First-principles data

Ca2V2O7 [P-1] by HSE -> computed direct band gap 4.58 eV [observed: band gap 2.67 eV (powder, UV-visible absorption edge)]
VFeSn [F-43m], (110) surface by r²SCAN -> WF 4.5 eV
ordered SrGe$_{0.5}$Si$_{0.5}$P$_2$ [I-4] by HSEsol -> enthalpy of formation -0.7 eV per atom
orthorhombic KSCN(112) surface by r²SCAN -> ionization potential 5.6 eV
P2Se3 [P21/c], (010) surface by r2SCAN+rVV10 -> ionization potential 5.7 eV
Ti$_7$Ga$_2$Sn$_2$B$_8$ [Pmn2$_1$] by r²SCAN -> compression modulus 168 GPa
Sc$_2$CoSi$_2$ [C2/m] by r²SCAN -> shear elastic modulus 84 GPa, modulus of elasticity in tension 205 GPa
KBi2OS2Cl [P4/nmm] by r2SCAN+rVV10 -> net magnetic moment μ 0.0 μB per atom
RuOsSi$_3$ [Pbcn] by the study of doping limits (r2SCAN, against HSE06's band edges) -> p-type pinning energy relative to the VBM 0.18 eV, n-type doping limit below the conduction band minimum 0.11 eV
Cs$_2$LiCeF$_6$ [Fm-3m] by r2SCAN+U -> shear elastic modulus 13 GPa, modulus of elasticity in tension 34 GPa
hexagonal Al$_4$SiC$_4$ by r²SCAN -> shear elastic modulus 122 GPa, modulus of elasticity in tension 292 GPa
Cs3Li2GeAsP2 [C2/m] by rev-vdW-DF2 -> density ρ 4.13 g/cm^3, E$_{compound}$ − E$_{competing}$ phases 4 meV per atom
Sr6Ru3O14 [P3] by HSE -> computed E$_{gap}$ 0.7 eV
GaTaTe$_2$(10-13) surface [P-6m2] by r²SCAN (remark: perhaps lowered by a distortion) -> surface energy σ 0.2 J/m^2
ZnAl [P63/mmc] by r2SCAN+rVV10 -> average volume per atom 15 Å³ per atom
Ba$_3$PbBi$_4$O$_{12}$ [P1] by HSE -> computed direct band gap 1.53 eV
In4SbAsP2 [Pc], (010) surface by r2SCAN+rVV10 -> surface energy σ 0.6 J/m^2
LiBiSeI$_2$ [P3m1] by r2SCAN+D4 -> net magnetic moment μ 0.0 μB per atom
BaTb$_2$Se$_4$ [Pnma] by r²SCAN -> density ρ 6.24 g/cm^3, E$_{compound}$ − E$_{competing}$ phases -62 meV per atom
K$_3$Mn$_2$H$_2$Cl$_5$ [Immm] by r2SCANh -> enthalpy of formation -1.5 eV per atom
MnNb2O3 [P4/mmm], (221) surface by GGA-PBEsol -> WF 4.0 eV
Ta$_2$W$_2$C$_3$N [Cmm2], dilute Cu dopant by r²SCAN -> dissolution energy of copper 2.46 eV, solution energy of Cu at the solubility limit 2.46 eV, volume change per Cu solute atom -2.1 Å^3, solution enthalpy difference (at saturation minus from the element) 0.00 eV
NaNb$_6$Ge$_6$Sb$_6$ [I4/mmm] by r2SCAN+rVV10 -> elongation of the Wulff shape 1, flatness of the equilibrium crystal habit 2.64, area fraction of the dominant facet family in the Wulff shape 53 %, area-averaged γ of the equilibrium crystal shape (ECS) 0.95 J/m^2, energy of formation for a particle 5 nanometres in size -0.198 eV per atom, sphericity of the equilibrium crystal shape 0.79
Ca$_4$TiSn$_3$O$_{12}$ [R3c] by HSE -> computed E$_{gap}$ 4.8 eV